VW6O12 in R-3; r2SCANh; computed band gap 0.9 eV
Al32O47 in C2, monoclinic; DFT (r2SCAN); computed band gap 4.7 eV
La2SrSe2S2 in Pnma, orthorhombic; hybrid DFT (HSE06); computed band gap 2.3 eV
mercury pyroantimonate in C2/c, monoclinic; hybrid DFT (HSE06); computed band gap 1.6 eV
GeSe in Cmcm; rev-vdW-DF2; computed band gap 0.4 eV; vs experimental value: GeSe (Pnma): band gap = 1.0 eV (single crystal, optical absorption)
Mo2C in Pn-3m; DFT (r2SCAN); computed band gap 0.0 eV; vs experimental value: MoC0.5 (alloy, β, hexagonal, P63/mmc): band gap = 0 eV (a metal, no gap)
GaZnNOF6 in Pnma, orthorhombic; hybrid DFT (HSE06); computed band gap 4.2 eV
AlPtBa in P6_3/mmc, hexagonal; vdW-DF3-opt2; computed band gap 0.0 eV
MnBe2Te3 in Imm2, orthorhombic; hybrid DFT (HSE06); computed band gap 2.5 eV
perovskite NiCaH3; revTPSS; computed band gap 0.0 eV
PaSmO4 in P4/mmm, tetragonal; hybrid DFT (HSE06) (remark: 4f levels left out); computed band gap 3.9 eV
Co3RhO6 in R3; DD-r2SCANH with spin-orbit coupling; computed band gap 1.9 eV